First-principles data

We ran rSCAN on ZnGeO₃ (P2₁/m, No. 11) and found that its average electron effective mass is 0.32 m_e. When InBiSe₂ (Cm, No. 8) is calculated with DFT-r2SCAN, the mass density is 6.980 g/cm3, the mean nearest-neighbour distance is 2.930 Å, the length of lattice vector a is 15.02 Å, the lattice constant b is 8.657 Å, the c-axis lattice parameter is 7.489 Å and the angle β between the conventional lattice vectors a and c is 109.6 degrees. We ran DFT-HSE06 on Y₂C₃N₆ (C2/m, No. 12) ((001) in-plane biaxial strain of +1.2%) and found that its theoretical band-gap energy is 3.63 eV. When Rb₂WBr₆ (Fm3̄m, No. 225) is calculated with DFT-r2SCAN, the cell volume per atom is 32.3 A^3/atom. As measured, it has a volume of 32.06 Å³/atom (diffraction). When Ba4Cu4TeSSe4 (P-1) is calculated with MS2, the theoretical smallest direct gap is 1.026 eV. We ran DFT-r2SCAN on Ba₃Mg₂Cu₂As₄ (P3̄m1, No. 164) and found that its E_f is -1.02 eV/atom. We ran DFT-r2SCAN on rhombohedral La₂MnNiO₆ and found that its maximum spin magnetic moment on a single atom is 2.978 Bohr magnetons. When La2MnNiO6 (double perovskite) is measured, the ordered moment is 3 μB (ceramic, for Mn, neutron diffraction). We ran SG4 on CrCu₂ (I4/mmm, No. 139) (remark: not the ground state; doubtful) and found that its Debye temperature Θ_D from the average sound velocity is 386.8 K.